First-principles data

[r2SCAN] BaCoRhGe2 (space group I-4m2) (remark: metallic, and in good metals electrons carry most of the heat): electronic thermal conductivity by Wiedemann Franz at 300 K = 35 W/(m K), bulk over shear modulus = 1.59, longitudinal sound speed = 4.10 km/s, transverse sound speed = 2.39 km/s, mean sound speed = 2.66 km/s, Debye temperature = 288 K, minimum lattice thermal conductivity = 0.66 W/(m K)
[r2SCAN] Sr2CaAl (space group P4mm) (remark: metallic, and in good metals electrons carry most of the heat): electronic thermal conductivity by Wiedemann Franz at 300 K = 22 W/(m K), bulk over shear modulus = 1.28, longitudinal sound speed = 4.00 km/s, transverse sound speed = 2.48 km/s, mean sound speed = 2.73 km/s, Debye temperature = 238 K, minimum lattice thermal conductivity = 0.43 W/(m K)
[r2SCAN] HfTi2Rh3 (space group P4/mmm) (remark: metallic, and in good metals electrons carry most of the heat): electronic thermal conductivity by Wiedemann Franz at 300 K (PBEsol) = 15 W/(m K), bulk over shear modulus = 3.75, longitudinal sound speed = 5.09 km/s, transverse sound speed = 2.26 km/s, mean sound speed = 2.55 km/s, Debye temperature = 304 K, minimum lattice thermal conductivity = 0.86 W/(m K)
[r2SCAN] Pd5ZnAl4 (space group P4/mmm) (remark: metallic, and in good metals electrons carry most of the heat): electronic thermal conductivity by Wiedemann Franz at 300 K = 82 W/(m K), bulk over shear modulus = 3.17, longitudinal sound speed = 5.37 km/s, transverse sound speed = 2.53 km/s, mean sound speed = 2.85 km/s, Debye temperature = 351 K, minimum lattice thermal conductivity = 0.99 W/(m K)
[r2SCAN] Y2RhPd (space group Fm-3m) (remark: metallic, and in good metals electrons carry most of the heat): electronic thermal conductivity by Wiedemann Franz at 300 K = 89 W/(m K), bulk over shear modulus = 2.98, longitudinal sound speed = 4.45 km/s, transverse sound speed = 2.14 km/s, mean sound speed = 2.41 km/s, Debye temperature = 261 K, minimum lattice thermal conductivity = 0.65 W/(m K)
[r2SCAN] HoMgIn (space group P-62m) (remark: metallic, and in good metals electrons carry most of the heat): electronic thermal conductivity by Wiedemann Franz at 300 K = 22 W/(m K), bulk over shear modulus = 1.32, longitudinal sound speed = 4.22 km/s, transverse sound speed = 2.59 km/s, mean sound speed = 2.86 km/s, Debye temperature = 292 K, minimum lattice thermal conductivity = 0.61 W/(m K)
[r2SCAN] SrZn5 (space group P6/mmm) (remark: metallic, and in good metals electrons carry most of the heat): electronic thermal conductivity by Wiedemann Franz at 300 K = 48 W/(m K), bulk over shear modulus = 1.77, longitudinal sound speed = 4.26 km/s, transverse sound speed = 2.42 km/s, mean sound speed = 2.69 km/s, Debye temperature = 304 K, minimum lattice thermal conductivity = 0.73 W/(m K)
[r2SCAN] SrAg2Al3 (space group P6/mmm) (remark: metallic, and in good metals electrons carry most of the heat): electronic thermal conductivity by Wiedemann Franz at 300 K = 65 W/(m K), bulk over shear modulus = 1.48, longitudinal sound speed = 5.22 km/s, transverse sound speed = 3.11 km/s, mean sound speed = 3.44 km/s, Debye temperature = 377 K, minimum lattice thermal conductivity = 0.86 W/(m K)
[r2SCAN] TiTaW4 (space group Cmmm) (remark: metallic, and in good metals electrons carry most of the heat): electronic thermal conductivity by Wiedemann Franz at 300 K = 76 W/(m K), bulk over shear modulus = 2.57, longitudinal sound speed = 4.83 km/s, transverse sound speed = 2.44 km/s, mean sound speed = 2.74 km/s, Debye temperature = 322 K, minimum lattice thermal conductivity = 0.84 W/(m K)
[r2SCAN] L21 Rh2MnAl (remark: metallic, and in good metals electrons carry most of the heat): electronic thermal conductivity by Wiedemann Franz at 300 K (PBEsol) = 35 W/(m K), bulk over shear modulus = 2.11, longitudinal sound speed = 6.06 km/s, transverse sound speed = 3.27 km/s, mean sound speed = 3.65 km/s, Debye temperature = 455 K, minimum lattice thermal conductivity = 1.2 W/(m K)
[r2SCAN] Mg3RhCu2 (space group P-3m1) (remark: metallic, and in good metals electrons carry most of the heat): electronic thermal conductivity by Wiedemann Franz at 300 K = 100 W/(m K), bulk over shear modulus = 2.57, longitudinal sound speed = 4.99 km/s, transverse sound speed = 2.53 km/s, mean sound speed = 2.83 km/s, Debye temperature = 342 K, minimum lattice thermal conductivity = 0.92 W/(m K)
[r2SCAN] Hf4C3O (space group Cmmm) (remark: metallic, and in good metals electrons carry most of the heat): electronic thermal conductivity by Wiedemann Franz at 300 K = 48 W/(m K), bulk over shear modulus = 1.35, longitudinal sound speed = 6.10 km/s, transverse sound speed = 3.73 km/s, mean sound speed = 4.11 km/s, Debye temperature = 531 K, minimum lattice thermal conductivity = 1.4 W/(m K)
[r2SCAN] D022 VNi3 (remark: metallic, and in good metals electrons carry most of the heat): electronic thermal conductivity by Wiedemann Franz at 300 K = 54 W/(m K), bulk over shear modulus = 2.18, longitudinal sound speed = 6.69 km/s, transverse sound speed = 3.57 km/s, mean sound speed = 3.98 km/s, Debye temperature = 536 K, minimum lattice thermal conductivity = 1.6 W/(m K)
[r2SCAN] Ti2Cu (space group I4/mmm) (remark: metallic, and in good metals electrons carry most of the heat): electronic thermal conductivity by Wiedemann Franz at 300 K = 28 W/(m K), bulk over shear modulus = 2.22, longitudinal sound speed = 6.08 km/s, transverse sound speed = 3.23 km/s, mean sound speed = 3.61 km/s, Debye temperature = 434 K, minimum lattice thermal conductivity = 1.1 W/(m K)
[r2SCAN+rVV10] CuGeAsTe (space group R3m) (remark: metallic, and in good metals electrons carry most of the heat): electronic thermal conductivity by Wiedemann Franz at 300 K (r2SCAN) = 15 W/(m K), bulk over shear modulus = 3.09, longitudinal sound speed = 4.03 km/s, transverse sound speed = 1.91 km/s, mean sound speed = 2.15 km/s, Debye temperature = 222 K, minimum lattice thermal conductivity = 0.52 W/(m K)
[r2SCAN] La2Al3Ge (space group Pmm2) (remark: metallic, and in good metals electrons carry most of the heat): electronic thermal conductivity by Wiedemann Franz at 300 K = 17 W/(m K), bulk over shear modulus = 1.30, longitudinal sound speed = 5.43 km/s, transverse sound speed = 3.35 km/s, mean sound speed = 3.69 km/s, Debye temperature = 378 K, minimum lattice thermal conductivity = 0.80 W/(m K)
[r2SCAN] Mg2NiAg (space group P4/mmm) (remark: metallic, and in good metals electrons carry most of the heat): electronic thermal conductivity by Wiedemann Franz at 300 K = 150 W/(m K), bulk over shear modulus = 2.14, longitudinal sound speed = 4.82 km/s, transverse sound speed = 2.59 km/s, mean sound speed = 2.89 km/s, Debye temperature = 342 K, minimum lattice thermal conductivity = 0.88 W/(m K)
[r2SCAN] VPd3Cu2 (space group P4/mmm) (remark: metallic, and in good metals electrons carry most of the heat): electronic thermal conductivity by Wiedemann Franz at 300 K (PBEsol) = 41 W/(m K), bulk over shear modulus = 2.85, longitudinal sound speed = 4.98 km/s, transverse sound speed = 2.43 km/s, mean sound speed = 2.73 km/s, Debye temperature = 340 K, minimum lattice thermal conductivity = 0.96 W/(m K)
[r2SCAN] SrMgZnGa2 (space group I-4m2) (remark: metallic, and in good metals electrons carry most of the heat): electronic thermal conductivity by Wiedemann Franz at 300 K = 53 W/(m K), bulk over shear modulus = 1.41, longitudinal sound speed = 4.55 km/s, transverse sound speed = 2.75 km/s, mean sound speed = 3.04 km/s, Debye temperature = 323 K, minimum lattice thermal conductivity = 0.71 W/(m K)
[r2SCAN] HfTiP (space group P-62m) (remark: metallic, and in good metals electrons carry most of the heat): electronic thermal conductivity by Wiedemann Franz at 300 K = 7.0 W/(m K), bulk over shear modulus = 1.62, longitudinal sound speed = 5.88 km/s, transverse sound speed = 3.42 km/s, mean sound speed = 3.80 km/s, Debye temperature = 449 K, minimum lattice thermal conductivity = 1.1 W/(m K)
[r2SCAN] Zr3N (space group R-3c) (remark: metallic, and in good metals electrons carry most of the heat): electronic thermal conductivity by Wiedemann Franz at 300 K = 11 W/(m K), bulk over shear modulus = 2.03, longitudinal sound speed = 5.95 km/s, transverse sound speed = 3.25 km/s, mean sound speed = 3.62 km/s, Debye temperature = 409 K, minimum lattice thermal conductivity = 1.0 W/(m K)
[r2SCAN] LaRhAs (space group I41md) (remark: metallic, and in good metals electrons carry most of the heat): electronic thermal conductivity by Wiedemann Franz at 300 K = 8.8 W/(m K), bulk over shear modulus = 3.56, longitudinal sound speed = 4.42 km/s, transverse sound speed = 2.00 km/s, mean sound speed = 2.25 km/s, Debye temperature = 239 K, minimum lattice thermal conductivity = 0.60 W/(m K)
[r2SCAN+U] cubic perovskite SrFeO3 (space group Pm-3m) (remark: metallic, and in good metals electrons carry most of the heat): electronic thermal conductivity by Wiedemann Franz at 300 K (PBEsol) = 35 W/(m K), bulk over shear modulus = 1.61, longitudinal sound speed = 7.35 km/s, transverse sound speed = 4.29 km/s, mean sound speed = 4.76 km/s, Debye temperature = 629 K, minimum lattice thermal conductivity = 1.7 W/(m K)
[r2SCAN] ordered Ta0.125Nb0.875 (space group I4/mmm) (remark: metallic, and in good metals electrons carry most of the heat): electronic thermal conductivity by Wiedemann Franz at 300 K (PBEsol) = 38 W/(m K), bulk over shear modulus = 6.01, longitudinal sound speed = 4.77 km/s, transverse sound speed = 1.76 km/s, mean sound speed = 2.00 km/s, Debye temperature = 227 K, minimum lattice thermal conductivity = 0.67 W/(m K)
[r2SCAN] Au2SnSb (space group R-3m) (remark: metallic, and in good metals electrons carry most of the heat): electronic thermal conductivity by Wiedemann Franz at 300 K (PBEsol) = 63 W/(m K), bulk over shear modulus = 4.64, longitudinal sound speed = 3.13 km/s, transverse sound speed = 1.28 km/s, mean sound speed = 1.45 km/s, Debye temperature = 152 K, minimum lattice thermal conductivity = 0.39 W/(m K)
[r2SCAN] L12 Fe3Ga (remark: metallic, and in good metals electrons carry most of the heat): electronic thermal conductivity by Wiedemann Franz at 300 K (PBEsol) = 33 W/(m K), bulk over shear modulus = 2.82, longitudinal sound speed = 5.61 km/s, transverse sound speed = 2.76 km/s, mean sound speed = 3.09 km/s, Debye temperature = 402 K, minimum lattice thermal conductivity = 1.2 W/(m K)
[r2SCAN] alpha-Ti3SiC2 (remark: metallic, and in good metals electrons carry most of the heat): electronic thermal conductivity by Wiedemann Franz at 300 K = 39 W/(m K), bulk over shear modulus = 1.31, longitudinal sound speed = 9.31 km/s, transverse sound speed = 5.73 km/s, mean sound speed = 6.32 km/s, Debye temperature = 822 K, minimum lattice thermal conductivity = 2.2 W/(m K); vs experimental value: longitudinal speed of sound = 9.142 km/s (polycrystal, ultrasonic pulse-echo), transverse speed of sound = 5570 m/s (312 MAX phase), mean speed of sound = 6.2 km/s (polycrystal), Debye temperature = 784 K (312 MAX phase, from elastic constants)
[r2SCAN] CaYMgZn (space group P4mm) (remark: metallic, and in good metals electrons carry most of the heat): electronic thermal conductivity by Wiedemann Franz at 300 K = 18 W/(m K), bulk over shear modulus = 1.99, longitudinal sound speed = 4.36 km/s, transverse sound speed = 2.39 km/s, mean sound speed = 2.66 km/s, Debye temperature = 267 K, minimum lattice thermal conductivity = 0.57 W/(m K)
[r2SCAN] Sr2AlZrO6 (space group Fm-3m) (remark: metallic, and in good metals electrons carry most of the heat): electronic thermal conductivity by Wiedemann Franz at 300 K = 22 W/(m K), bulk over shear modulus = 1.84, longitudinal sound speed = 7.41 km/s, transverse sound speed = 4.16 km/s, mean sound speed = 4.63 km/s, Debye temperature = 594 K, minimum lattice thermal conductivity = 1.6 W/(m K)
[r2SCAN] ordered NiGa0.25Al0.75 (space group P4/mmm) (remark: metallic, and in good metals electrons carry most of the heat): electronic thermal conductivity by Wiedemann Franz at 300 K = 110 W/(m K), bulk over shear modulus = 2.36, longitudinal sound speed = 6.41 km/s, transverse sound speed = 3.33 km/s, mean sound speed = 3.73 km/s, Debye temperature = 488 K, minimum lattice thermal conductivity = 1.4 W/(m K)
[r2SCAN] ZrTi5C3 (space group C2/m) (remark: metallic, and in good metals electrons carry most of the heat): electronic thermal conductivity by Wiedemann Franz at 300 K = 18 W/(m K), bulk over shear modulus = 1.75, longitudinal sound speed = 8.17 km/s, transverse sound speed = 4.65 km/s, mean sound speed = 5.17 km/s, Debye temperature = 641 K, minimum lattice thermal conductivity = 1.7 W/(m K)
[r2SCAN] Ta2NiAl3 (space group R-3m) (remark: metallic, and in good metals electrons carry most of the heat): electronic thermal conductivity by Wiedemann Franz at 300 K = 34 W/(m K), bulk over shear modulus = 1.38, longitudinal sound speed = 6.16 km/s, transverse sound speed = 3.74 km/s, mean sound speed = 4.13 km/s, Debye temperature = 503 K, minimum lattice thermal conductivity = 1.3 W/(m K)